C18H10Cl2O2S2 (P21/c): calculated and measured properties

Volume
- calculated, r²SCAN+D3(BJ)-ATM: 11.13 Å³/atom
- calculated, rVV10: 10.94 Å³/atom
- calculated, HSE06+D3(BJ): 11.15 Å³/atom
- calculated, r²SCAN+D4: 11.08 Å³/atom
- calculated, LDA: 10.01 Å³/atom
- calculated, HSE06+D3: 11.47 Å³/atom
- calculated, r²SCAN+D3(BJ): 10.97 Å³/atom
- measured: 11.04 Å³/atom (130 K, diffraction)